Compound	Space group	Case	Functional	Result	experiment
monoclinic As1 In6 P5	C2, #5	neutral As on the P site (AsP) (site 3 of 3), supercell size: 36 atoms, reference: pure elements	r2SCAN	ΔE_f -0.01 eV	-
(0001) hexagonal Co surface	P6/mmm, #191	d_slab = 11.2 Å	LDA	WF 5.21 eV	Co (hcp, P63/mmc): work function = 5.1 eV ((0001) face, 300 K, photoemission)
SrNbIr	P4/nmm	-	MS-PBEl	theoretical electronic band gap 0.00 eV	-
hexagonal Mo3 N4 Ti1	P63/mmc, #194	-	PBEsol	E_form -0.89 eV atom⁻¹	-